DFT results

When GeSi2N4 (space group #160) ([1-100] axis strained uniaxially by -2.4%) is calculated with CHGNet 0.3.0 (machine-learned potential), the volume is 9.0 Å³/atom.
We ran r²SCAN on La2Cu2ZnSn (space group #7) and found that its volume is 23.1 Å³/atom.
We ran r²SCAN on La2Lu2N3F3 (space group Pm) (-1% biaxial strain in the (001) plane) and found that its volume is 15.6 Å³/atom.
When 2H-MoTe2 (space group P63/mmc) (at 1 GPa) is calculated with LDA, the volume is 23.6 Å³/atom. As measured, MoTe2 (P63/mmc) at ambient pressure has a volume of 24.96 Å³/atom (diffraction).
When Pb2SnS2Se (space group #107) is calculated with MACE-MPA-0 (machine-learned potential), the volume is 27.6 Å³/atom.
We ran LDA on In3GaN4 (space group P3m1) and found that its volume is 14.3 Å³/atom.
We ran vdW-DF2 on CrFeBr4 (space group #8) and found that its volume is 28.3 Å³/atom.
We ran MACE-MPA-0 (machine-learned potential) on wurtzite magnesia (space group #186) ([11-20] axis strained uniaxially by +1.6%) and found that its volume is 12.2 Å³/atom. When unstrained MgO (Fm-3m) is measured, the volume is 9.33 Å³/atom (diffraction).
We ran MACE-MPA-0 (machine-learned potential) on dolomite-type MgB2SnO6 and found that its volume is 9.9 Å³/atom. Experiment gives it a volume of 9.55 Å³/atom (diffraction).
We ran MACE-MPA-0+D3(BJ) (machine-learned potential) on LiInO2 (space group I41/amd) (-3% biaxial strain in the (001) plane) and found that its volume is 10.8 Å³/atom.
We ran PET-OMat-S (machine-learned potential) on ordered NbAs0.5P0.5 (space group #7) ((001) in-plane biaxial strain of -2.25%) and found that its volume is 16.7 Å³/atom.
When Ga2SeS (space group P-6m2) is calculated with PET-OMat-S+D3(BJ) (machine-learned potential), the volume is 23.0 Å³/atom.
When ordered CdS0.2Te0.8 (space group #160) is calculated with Stillinger-Weber (force field), the volume is 32.0 Å³/atom.
When niobium metal (space group #229) is calculated with revPBE, the volume is 18.4 Å³/atom. Measurements on Nb (Im-3m) find a volume of 18.07 Å³/atom (diffraction).
When AlScGa6N8 (space group #12) is calculated with r²SCAN, the volume is 9.5 Å³/atom.
We ran GGA-PBEsol on B2 CoGa (space group #221) ((001) in-plane biaxial strain of -4.5%) and found that its volume is 11.3 Å³/atom. As measured, unstrained CoGa (Pm-3m) has a volume of 11.92 Å³/atom (diffraction).
When FeNiN (space group P4/mmm) is calculated with GGA-PBE, the volume is 9.8 Å³/atom.
When AlB3P4 (space group #215) is calculated with GGA-PBEsol, the volume is 13.7 Å³/atom.
When ordered GaTe0.5Se0.5 (space group #156) ([11-20] axis strained uniaxially by -1.6%) is calculated with PBE+D3(BJ), the volume is 26.9 Å³/atom.
When HfNbSi2C4 (space group P3m1) is calculated with GGA-PBEsol, the volume is 12.6 Å³/atom.
When W6Ir5Pt (space group #25) (P = 2.5 GPa) is calculated with PW91, the volume is 15.2 Å³/atom.
When ordered Mg0.375Zn0.625O (space group #6) ((001) in-plane biaxial strain of +1%) is calculated with GGA-PBE, the volume is 12.9 Å³/atom.
When PbSnAs2 (space group #160) ((0001) in-plane biaxial strain of -1.6%) is calculated with PBE+D3(BJ), the volume is 32.9 Å³/atom.
When ordered Ta0.5Nb0.5N (space group #156) is calculated with GGA-PBEsol, the volume is 12.8 Å³/atom.
When Al3NAsSb (space group P3m1) is calculated with r²SCAN, the volume is 20.3 Å³/atom.
When spinel FeCr2S4 (space group Fd-3m) (at 10 GPa) is calculated with GGA-PBE, the volume is 15.7 Å³/atom. As measured, FeCr2S4 (Fd-3m) at ambient pressure has a volume of 17.83 Å³/atom (diffraction).
We ran GGA-PBEsol on ordered Ga0.25Al0.75N (space group #8) ((001) in-plane biaxial strain of -1.2%) and found that its volume is 10.5 Å³/atom.
When BaTiGe (space group P4/nmm) (+1.6% biaxial strain in the (001) plane) is calculated with SevenNet-l3i5 (machine-learned potential), the volume is 32.0 Å³/atom.
We ran rev-vdW-DF2 on TiPt4Te6Se4 (space group #156) and found that its volume is 23.7 Å³/atom.
We ran GGA-PBEsol on Hf2Zr2TiN5 (space group R-3m) and found that its volume is 11.2 Å³/atom.
When ordered W0.5Mo0.5N (space group #25) is calculated with MACE-MPA-0 (machine-learned potential), the volume is 9.9 Å³/atom.
We ran PBE+D2 on ordered AlAs0.75P0.25 (space group #215) and found that its volume is 21.9 Å³/atom.